DFT results

In3Al2GaSe6, free-standing 2D crystal, uniaxial Δa/a_0 = +1.5%, with a the shortest lattice vector | PBE (remark: doubtful) | ionization potential: 6.11 eV
HfZrN2 [P-6m2], -1.2% biaxial strain in the (0001) plane | rSCAN | density of states within about 0.2 eV of the Fermi level: 0.259 states/eV per atom
Li2PbSn [P4/mmm] | PBE+D3 | formation energy: -0.33 eV per atom
HfZrWMo3 [R3m] | PET-OMat-S (machine-learned potential) (remark: without LO-TO splitting) | highest zone-center phonon frequency: 323 cm⁻¹
scandia (Sc2O3) [R-3], at 4 GPa | r²SCAN | density: 3.787 g/cm³ | mean distance to the nearest neighbour: 2.049 Å | shortest distance from Sc to another atom: 2.035 Å [measured: Sc2O3 (cubic, Ia-3) at ambient pressure: density = 3.91 g/cm³ (single crystal)]
LiCo2GaO4 [C2/m], +3% (001) biaxial strain | revPBE (remark: doubtful: the gap is so narrow that the bands may be crossed or inverted) | calculated smallest direct gap: 0.140 eV
CdMnSe2 [Cm], +1.5% uniaxial deformation along [001] | PBE0 | calculated band gap: 2.83 eV
FeI3O9 [P6_3] | PBE+U | largest spin moment on one atom: 4.310 μB [measured: ordered moment = 4.08 μB (for Fe, 1.6 K, neutron powder diffraction)]
copper indium diselenide (CuInSe2) [P-4m2], +2% (001) biaxial strain | PBEsol+D3 | lowest optical phonon at the zone centre (negative if imaginary): 49.15 cm⁻¹
Ge2SiN4 [P21/m], +1% biaxial strain in the (001) plane | LDA | longest distance from N to its first shell of neighbours: 1.851 Å | strain normal to the (001) plane: -0.786 %
WZr7N8 [P-3m1] | PET-OMat-S (machine-learned potential) (remark: without LO-TO splitting) | highest zone-center phonon frequency: 503 cm⁻¹
Cr3Ge [Pm-3m], -1.5% biaxial strain in the (111) plane | PBE | volume: 12.2 Å³ per atom
CuAl2-type chromium diantimonide [I4/mcm], ↑↓↑↓ spin stacking of (110) planes | LDA | density of states within about 0.4 eV of the Fermi level: 0.663 states/eV per atom | largest spin moment on one atom: 2.279 μB [measured: CrSb2 (marcasite, Pnnm): ordered moment = 1.94 μB (for Cr, neutron diffraction)]
copper gallium sulfide (CuGaS2) [P6_3/mmc] | LDA | elastic constant C13: 51.81 GPa | elastic constant C33: 316.0 GPa | elastic constant C44: 4.01 GPa | Poisson's ratio (Hill average): 0.382
SnSSe [R3m], at the lattice parameters of WSSe | LDA | density of states within about 0.2 eV of the Fermi level: 0.587 states/eV per atom | mean Fermi velocity: 7.249 10⁵ m/s
CoZnO2 [P-4m2] | PBEsol (remark: doubtful) | density of states within about 0.4 eV of the Fermi level: 0.281 states/eV per atom
ZrSSe [P3m1] | MACE-MPA-0+D3(BJ) (machine-learned potential) | volume: 23.4 Å³ per atom
Mg3ZnO4 [Imm2], -2% uniaxial deformation along [100] | MACE-MPA-0 (machine-learned potential) | volume: 11.3 Å³ per atom
rutile germania [P4_2/mnm], -2% (001) biaxial strain | PBE | hole mass (harmonic mean over directions): 1.266 m_e | energy relative to the unstrained cell: 8.626 meV/atom | mean in-plane stress, positive in tension: -6.989 GPa
WMoS2Te2 [P3m1], -2% (0001) biaxial strain | PBE+D3(BJ) | volume: 19.8 Å³ per atom
silica (SiO2) [I-4], -0.75% (110) biaxial strain | non-SCC DFTB (tight binding) | volume: 14.7 Å³ per atom [measured: unstrained SiO2 (P3221): volume = 12.56 Å³/atom (diffraction)]
beta-magnesium chloride, +1.5% (0001) biaxial strain | LDA (remark: without LO-TO splitting) | highest zone-center phonon frequency: 343 cm⁻¹
Sn2SSe3 [P-3m1], +0.5% biaxial strain in the (0001) plane | r²SCAN+D3(BJ) | calculated smallest direct gap: 1.300 eV
AlB7N8 [Imm2] | r²SCAN+rVV10 | calculated band gap: 2.64 eV